Simulation summary

| Formula | Space group | System | measured | Method | Remark | Result |
|---|---|---|---|---|---|---|
| barium strontium hafnium oxide BaSrHf2O6 | #225 | (110) facet | - | the study of adsorption in HSE06+D4 (starting from r²SCAN's structures) | - | adsorption energy ΔE_F calculated with HSE06+D4 -0.036 eV |
| Hf2NbMn8Al | P3m1 | - | - | r²SCAN | - | max. atomic moment 3.84 Bohr magnetons; saturation magnetic polarisation J_s 0.33 T; spin polarization ratio at the Fermi energy (absolute value) 2 %; energetic preference for ferromagnetism over the lowest-lying alternative ordering -202 meV per magnetic atom |
| rubidium lithium magnesium oxide RbLiMgO2 | #12 | - | - | HSE06 | - | calculated min. direct gap 5.02 eV |
| yttrium gallium nitride Y3GaN2 | #194 | (20-21) facet | - | r²SCAN | - | surface energy 1.20 J/m² |
| indium aluminum nitride In2AlN3 | #36 | point defect S_i | - | r²SCAN | - | binding energy (BE) of one additional S atom -3.45 eV; effective volume of one added sulfur atom 19.8 Å³; S-induced change in net cell magnetic moment (one atom added) 0.00 Bohr magnetons |
| WCd15Hg8Se16S8 | #1 | - | - | r²SCAN+rVV10 | - | calculated band gap 0.00 eV |
| potassium bismuth oxide KBiO2 | #15 | - | - | HSE06 | - | calculated min. direct gap 2.71 eV; calculated energy gap including spin-orbit interaction 2.68 eV |
| zirconium aluminum nitride Zr3AlN | #63 | - | - | r²SCAN | - | crystal density 5.97 g/cc; E_compound − E_competing phases -44 meV per atom; cohesive energy per atom 6.19 eV atom⁻¹; D(E_F) 0.51 per eV per atom |
| Cd3ZnSe4 | P-43m | - | - | HSE06 | - | calculated min. direct gap 1.69 eV; calculated energy gap including spin-orbit interaction 1.56 eV |
| fluorite-type RhH2 | - | - | - | RPA on RPBE's orbitals, for r²SCAN's lowest face | - | surface energy γ (RPA) 1.03 J/m² |
| intermetallic LuPdGa2 | #63 | - | - | r²SCAN+rVV10 | - | shear modulus G 59 GPa; modulus of elasticity in tension 153 GPa |
| Ca3As2 | R-3c | (11-20) surface | - | r²SCAN | - | surface energy 0.77 J/m² |
| In24Al8AsP31 | R3m | - | - | r²SCAN with spin-orbit coupling | - | electronic band gap E_g at the r²SCAN+SOC level 1.66 eV |
| VCa2O4Br | #57 | - | - | DD-r²SCANH with spin-orbit coupling | - | calculated band gap 5.35 eV |
| ordered Mg0.5Zn0.5O | #33 | - | Mg0.5Zn0.5O (alloy, P63mc): band gap 4.5 eV (film) | DD-RSH-CAM with spin-orbit coupling | - | calculated band gap 5.73 eV |
| zirconium titanium nitride Zr2TiN | #194 | (10-10) facet, slab: large | - | r²SCAN | - | DFT-r2SCAN adsorption energy of atomic fluorine -3.398 eV |
| ScSbSe3 | #11 | - | - | r²SCAN+rVV10 | - | crystal density 4.99 g/cc; E_compound − E_competing phases 46 meV per atom; cohesive energy per atom 4.11 eV atom⁻¹ |
| scandium niobium oxide ScNbO2 | #11 | - | - | r²SCAN | - | bulk modulus K 144 GPa |
| BaMn2Ge2 | I4/mmm | - | - | r²SCAN | - | shear modulus G 46 GPa; modulus of elasticity in tension 109 GPa |
| intermetallic Y3Zn7Ga4 | #12 | point defect N_i | - | r²SCAN | - | binding energy (BE) of one additional N atom 0.53 eV; effective volume of one added nitrogen atom 8.1 Å³; N-induced change in net cell magnetic moment (one atom added) 0.00 Bohr magnetons |
| thallium copper sulfide TlCu3S2 | #12 | - | - | r²SCAN+rVV10 | - | net magnetization 0.00 μB per atom |
| yttrium tungsten oxide Y2W2O7 | #12 | - | - | r²SCAN+U | the magnetic order is undecided | net magnetization 0.00 μB per atom |
| Zn2GeSiP4(100) slab | #82 | - | - | r²SCAN | - | surface energy 1.05 J/m² |
| titanium boride Ti3B2 | #127 | - | - | PBEsol | - | formation energy from the elements -0.62 eV atom⁻¹ |